According to PET-OMAD-S (machine-learned potential), L12 AgPt3 has a K0 of 219 GPa.
At the DFT (PBE) level, Ta2O5 (Pbam) shows a K0 of 20 GPa.
At the DFT (PBEsol) level, BaTeS2 (P-421m) shows a K0 of 41 GPa.
At the DFT (PBE) level, NaLiBa2Pd2H6 (P-3m1) shows a K0 of 36 GPa.
At the Stillinger-Weber (force field) level, Hg4ZnS5 (R3m) shows a K0 of 77 GPa.
According to DFT (PBE), InCu2Sb (P-6m2) has a K0 of 77 GPa.
At the DFT (PBE) level, rock salt lead telluride shows a K0 of 38 GPa. As measured, it has a bulk modulus of 39.8 GPa.
According to SevenNet-0 (machine-learned potential), Mg2SnSiN4 (I-4) has a K0 of 139 GPa.
At the PET-OMat-S (machine-learned potential) level, In3GaAl2As6 (Pm) shows a K0 of 55 GPa.
At the MACE-MPA-0 (machine-learned potential) level, ordered In0.75Ga0.25Sb (P-43m) shows a K0 of 43 GPa.
According to DFT (PBE), TiNbMo2 (Imm2) has a K0 of 191 GPa.
According to SevenNet-0 (machine-learned potential), Ti3CN2 (P21/m) has a K0 of 285 GPa.
At the DFT (PBEsol) level, Mg4Sn2SiGeN8 (P1) shows a K0 of 144 GPa.
At the PET-MAD-S 1.6+D3(BJ) (machine-learned potential) level, ZrSn3Se8 (P-3m1) shows a K0 of 36 GPa.
According to PET-OMAD-S+D3(BJ) (machine-learned potential), AlB3Sb2As2 (Cmm2) has a K0 of 96 GPa.
According to SevenNet-l3i5 (machine-learned potential), MgZnSnGeO6 (R3) has a K0 of 134 GPa.